HISS gives MnB (Cmcm) (+1.6% biaxial strain in the (010) plane) a magnetic moment per atom of 1.38 Bohr magnetons per atom. In experiments on unstrained MnB (Cmcm), the saturation moment per atom is 0.77 μB (10 K, vibrating-sample magnetometry).

r²SCAN gives Nb3VO8 (Pmmm) a magnetic moment per atom of 0.27 Bohr magnetons per atom.

LDA gives CeTeF (P63/mmc) a magnetic moment per atom of 0.33 Bohr magnetons per atom.

LDA gives CrMn2I6 (C2/m) a magnetic moment per atom of 1.55 Bohr magnetons per atom.